Crystal & Symmetry & lab value & Method & Average volume per atom [Å³ per atom] \\
\hline
Cd2 Cu1 Ga1 Te4 & #121 & - & r2SCAN+rVV10 & 30.6 \\
hexagonal CsCdBr$_{3}$ & - & CsCdBr3 (P63mc): volume = 34.87 Å³/atom (293 K, diffraction) & r2SCAN+rVV10 & 33.6 \\
K2 O2 Zn1 & #72 & - & r²SCAN & 16.7 \\
Ba2 Lu2 O5 & #46 & - & r²SCAN & 17.8 \\
Nd3 O7 Re1 & #63 & volume = 13.95 Å³/atom (diffraction) & r²SCAN & 14.0 \\
Ca5Si2N6 & C2/c & Ca5Si2N6 (C2/m): volume = 14.34 Å³/atom (293 K, diffraction) & r²SCAN & 14.2 \\
Ga3AlN4 & P-43m & - & r²SCAN & 11.1 \\
In1 Na5 S4 & #11 & - & r²SCAN & 23.2 \\
N1 Zn1 Zr2 & #63 & - & r²SCAN & 15.6 \\
MnSb2F12 & P-1 & volume = 14.37 Å³/atom (diffraction) & r2SCAN+U+rVV10 & 13.3 \\
ordered Mg$_{0.25}$Cd$_{0.75}$O & #65 & - & r²SCAN & 12.2 \\
YI3 & R-3 & volume = 42.23 Å³/atom (293 K, diffraction) & r2SCAN+rVV10 & 42.2 \\
aragonite-type PbCO$_{3}$ & - & volume = 13.50 Å³/atom (diffraction) & r²SCAN & 13.5 \\
Ca3 O6 Ru1 & #148 & - & r²SCAN & 13.7 \\
N1 Nb1 O2 Sr1 & #46 & - & r²SCAN & 13.4 \\
jervisite (NaScSi$_{2}$O$_{6}$) & - & volume = 11.38 Å³/atom (diffraction) & r²SCAN & 11.4 \\
Co1 Ni1 O6 Y2 & #14 & - & r2SCAN+U & 10.7 \\
Cu8O7 & I-4m2 & - & r²SCAN & 11.2 \\
Ga2 S3 Se1 Zn1 & #1 & - & r²SCAN & 21.8 \\
NaCl-type NaI & - & volume = 33.90 Å³/atom (diffraction) & r2SCAN+rVV10 & 32.7 \\
Bi2 Mn1 Se4 & #12 & - & r2SCAN+rVV10 & 26.4 \\
Eu2 O4 V1 & #139 & volume = 13.22 Å³/atom (diffraction) & r²SCAN & 12.8 \\
Bi1 Nb1 O4 & #15 & Bi1 Nb1 O4 (P-1): volume = 13.55 Å³/atom (diffraction) & r²SCAN & 13.2 \\
Ir1 O6 Sc2 & #136 & - & r²SCAN & 11.7 \\